Calculated properties

| crystal | space group | case | expt. | functional | remark | result |
|---|---|---|---|---|---|---|
| Nb₃SnSe₂S₆ | - | two-dimensional (2D) nanosheet | - | PBEsol | - | lattice parameter a 7.102 Å; average distance from each atom to its closest neighbor 2.493 Å; thickness excluding van der Waals radii 3.276 Å; minimum first-shell distance around Nb 2.452 Å; largest Nb–ligand distance in the first coordination shell 2.624 Å |
| ideal β-cristobalite SiO₂ | - | - | a = 7.09 Å (β-cristobalite, high-temperature phase), density = 2.2 g/cm³ (β-cristobalite) | PBEsol | - | lattice parameter a 7.430 Å; ρ 1.946 g/cm³; average distance from each atom to its closest neighbor 1.609 Å |
| WMo3S5Se3 | Cm | -1.5% biaxial strain in the (100) plane | - | PBE+D3(BJ) | - | lattice parameter a 25.42 Å; length of lattice vector b 3.150 Å; lattice parameter c 5.452 Å; ρ 6.766 g/cm³; average distance from each atom to its closest neighbor 2.423 Å; minimum first-shell distance around S 2.388 Å |
| Pt₃PdGeSi₃ | Pm | -1% uniaxial strain parallel to [100] | - | LDA | - | lattice parameter a 5.514 Å; length of lattice vector b 3.599 Å; lattice parameter c 5.976 Å; ρ 11.88 g/cm³; average distance from each atom to its closest neighbor 2.416 Å; minimum first-shell distance around Pt 2.395 Å |
| HfTi₂VSi₄ | Pmm2 | 8 GPa | - | r2SCAN | - | lattice parameter a 3.537 Å; length of lattice vector b 7.302 Å; lattice parameter c 4.446 Å; ρ 6.327 g/cm³; average distance from each atom to its closest neighbor 2.531 Å; minimum first-shell distance around Ti 2.483 Å |
| Sn₃SiO₈ | R3̄ | - | - | PBEsol | - | lattice parameter a 6.910 Å; lattice parameter c 8.821 Å; ρ 6.996 g/cm³; average distance from each atom to its closest neighbor 1.904 Å |
| In2PAs | Cm | - | - | r2SCAN | - | lattice parameter a 18.49 Å; length of lattice vector b 4.249 Å; lattice parameter c 8.500 Å; ρ 5.143 g/cm³; average distance from each atom to its closest neighbor 2.587 Å; lattice parameter β (conventional cell) 103.3 deg |
| LaLuAl₂O₆ | P4/mmm | - | - | PBE | - | lattice parameter a 3.745 Å; lattice parameter c 7.487 Å; ρ 7.334 g/cm³; average distance from each atom to its closest neighbor 2.012 Å |
| Cs₂PdAgF₆ | Fm3̄m | - | - | PBE | - | lattice parameter a 8.991 Å; ρ 5.429 g/cm³; average distance from each atom to its closest neighbor 2.348 Å |
| Mo2SeTe3 | P3m1 | - | - | rev-vdW-DF2 | - | lattice parameter a 3.475 Å; lattice parameter c 13.79 Å; ρ 7.523 g/cm³; average distance from each atom to its closest neighbor 2.672 Å; minimum first-shell distance around Se 2.569 Å; largest Se–ligand distance in the first coordination shell 2.569 Å |
| Y2C2IBr | - | sheet, +1.5% uniaxial strain in its plane, at right angles to a shortest lattice vector | - | PBE | - | lattice parameter a 3.841 Å; length of lattice vector b 7.280 Å; average distance from each atom to its closest neighbor 2.223 Å; thickness excluding van der Waals radii 6.757 Å; minimum first-shell distance around Br 2.903 Å; largest Br–ligand distance in the first coordination shell 3.117 Å |
| SnSi₃C₄ | P3m1 | - | - | PBE | - | lattice parameter a 3.219 Å; lattice parameter c 10.60 Å; ρ 4.382 g/cm³; average distance from each atom to its closest neighbor 1.916 Å |
| WMoSi₄ | Cmme | - | - | r2SCAN | - | lattice parameter a 4.538 Å; length of lattice vector b 7.811 Å; lattice parameter c 9.078 Å; ρ 8.094 g/cm³; average distance from each atom to its closest neighbor 2.585 Å |
| BaAgBi | P6₃/mmc | 1.5 GPa | BaAgBi (P63/mmc) at ambient pressure: a = 4.949, c = 9.132 Å (powder XRD) | r2SCAN | - | lattice parameter a 4.945 Å; lattice parameter c 9.121 Å; ρ 7.811 g/cm³; average distance from each atom to its closest neighbor 3.121 Å; minimum first-shell distance around Bi 2.855 Å; largest Bi–ligand distance in the first coordination shell 2.855 Å |
| BaSrTi₂O₆ | Amm2 | - | - | PBE | - | lattice parameter a 7.918 Å; length of lattice vector b 5.692 Å; lattice parameter c 5.727 Å; ρ 5.362 g/cm³; average distance from each atom to its closest neighbor 2.062 Å; minimum first-shell distance around Ba 2.777 Å |
| YRh₃C | Pm3̄m | +1.5% uniaxial strain parallel to [111] | unstrained YRh3C (Pm-3m): a = 4.126 Å (powder) | PBEsol | - | lattice parameter a 4.129 Å; ρ 9.662 g/cm³; average distance from each atom to its closest neighbor 2.232 Å; minimum first-shell distance around Rh 2.065 Å; largest Rh–ligand distance in the first coordination shell 2.065 Å; mean strain normal to the load axis -0.471 % |
| SrV2C2 | P4mm | no spin | - | PBE | - | lattice parameter a 3.815 Å; lattice parameter c 5.819 Å; ρ 4.186 g/cm³; average distance from each atom to its closest neighbor 2.119 Å |
| ZnSnO₃ | R3c | - | a = 5.262, c = 14.003 Å (powder) | PBE | - | lattice parameter a 5.350 Å; lattice parameter c 14.22 Å; ρ 6.558 g/cm³; average distance from each atom to its closest neighbor 2.034 Å; minimum first-shell distance around Sn 2.074 Å; largest Sn–ligand distance in the first coordination shell 2.135 Å |
| CoPd | P4/mmm | spins ferromagnetic | - | PBE | - | lattice parameter a 2.666 Å; lattice parameter c 3.755 Å; ρ 10.29 g/cm³; average distance from each atom to its closest neighbor 2.661 Å |
| W₂TiVO₈ | Pmmm | - | - | PBE | doubtful | lattice parameter a 2.822 Å; length of lattice vector b 6.692 Å; lattice parameter c 6.893 Å; ρ 7.583 g/cm³; average distance from each atom to its closest neighbor 1.975 Å |
| TiSn₂S₃Se₃ | P3m1 | - | - | rev-vdW-DF2 | - | lattice parameter a 3.681 Å; lattice parameter c 17.87 Å; ρ 4.897 g/cm³; average distance from each atom to its closest neighbor 2.591 Å |
| WMoSe₄ | P6̄m2 | - | - | rev-vdW-DF2 | - | lattice parameter a 3.302 Å; lattice parameter c 13.06 Å; ρ 8.019 g/cm³; average distance from each atom to its closest neighbor 2.543 Å; minimum first-shell distance around Se 2.539 Å; largest Se–ligand distance in the first coordination shell 2.546 Å |
| Nb3V3As2 | R32 | +1.6% uniaxial strain along [11-20] | - | PBE | - | lattice parameter a 7.014 Å; lattice parameter c 8.530 Å; ρ 7.889 g/cm³; average distance from each atom to its closest neighbor 2.539 Å; minimum first-shell distance around As 2.709 Å; largest As–ligand distance in the first coordination shell 2.831 Å |
| B19 WIr | - | - | a = 4.452, b = 2.76, c = 4.811 Å (diffraction, on the paper's own axes) | r2SCAN | - | lattice parameter a 4.460 Å; length of lattice vector b 2.774 Å; lattice parameter c 4.836 Å; ρ 20.88 g/cm³; average distance from each atom to its closest neighbor 2.724 Å; minimum first-shell distance around W 2.724 Å |